First-principles data

When rubidium yttrium sulfide (RbYS2) (space group R-3m, #166) (+0.8% biaxial strain in the (0001) plane) is calculated with DFT (PBE), the calculated energy gap is 2.3 eV. When RbYS2 (R-3m) is measured, the band gap is 4.04 eV (doped, band edge in photoluminescence excitation). We ran r²SCAN+D4 on indium aluminum nitride (In2AlN3) (space group Imm2, #44) (remark: doubtful) and found that its hole effective mass (harmonic mean over directions) is 0.306 m_0. We ran DFT (PBE) on θ-TaN (space group P-6m2) (+1.5% uniaxial strain along [1-100]) and found that its V/N is 11 Å3/atom. Experiment gives unstrained TaN (P-6m2) a volume of 10.78 Å³/atom (diffraction). We ran DFT (PBEsol) on L12 AuAg3 (space group Pm-3m) and found that its electronic density of states near the Fermi level (within about 0.2 eV) is 0.307 states/eV per atom, its arithmetic mean of the Voigt and Reuss shear moduli is 35.86 GPa, its Young's modulus E in the Hill approximation is 98.65 GPa, its elastic stiffness coefficient c11 is 159.0 GPa, its elastic stiffness coefficient c12 is 118.5 GPa and its elastic stiffness coefficient c44 is 52.56 GPa.